When NbCoNiAl (F-43m, #216) is calculated with mBEEF, the net magnetic moment μ is 0.42 Bohr magnetons per atom.
As measured, BaTeO3 (P21/m) has a smallest direct gap of 3.8 eV (powder, diffuse reflectance). When barium tellurite (P2$_1$/m, #11) is calculated with DD-r²SCANH, the calculated lowest direct bandgap is 4.945 eV.
When Ag2ScGaSe2Te2 (C2) is calculated with PET-MAD-S 1.6 (machine-learned potential) (remark: without LO-TO splitting), the highest phonon wavenumber at q = 0 (without LO–TO splitting) is 276 cm^-1.
When Dy$_2$ScInO (P4/mmm, #123) is calculated with SevenNet-l3i5 (machine-learned potential) (remark: without LO-TO splitting), the highest phonon wavenumber at q = 0 (without LO–TO splitting) is 276 cm^-1.
When TaRhNiMn (I-4m2, #119) is calculated with PBEsol (remark: not the ground state), the E$_f$ is -0.28 eV atom⁻¹.
We ran PBEsol on NbMo$_5$PtIr (Pmm2, #25) and found that its mean atomic volume is 15.4 Å3/atom.
When TiWVC$_3$ (P3m1, #156) (+1% (10-10) biaxial strain) is calculated with PBEsol+DMFT, the largest long-lived d-shell local moment in the paramagnetic state is 0.204 μB, the maximum instantaneous local moment of a d shell is 1.751 μB and the mass enhancement m*/m is 1.137.
We ran PET-OMat-S (machine-learned potential) on LaIrGe (P4/nmm, #129) and found that its compression modulus is 65 GPa.